| Crystal | Symmetry | experiment | Functional | Remark | Result |
|---|---|---|---|---|---|
| monoclinic lutetium pyrosilicate (Lu2Si2O7) | C2/m | volume = 12.51 Å³/atom (293 K, diffraction) | optB88-vdW | - | volume 13 Å³ per atom |
| monoclinic mercury phosphide (HgP4) | P2_1/c | - | revTPSS | doubtful: it includes the strain energy of another functional's geometry | formation energy 0.1 eV per atom |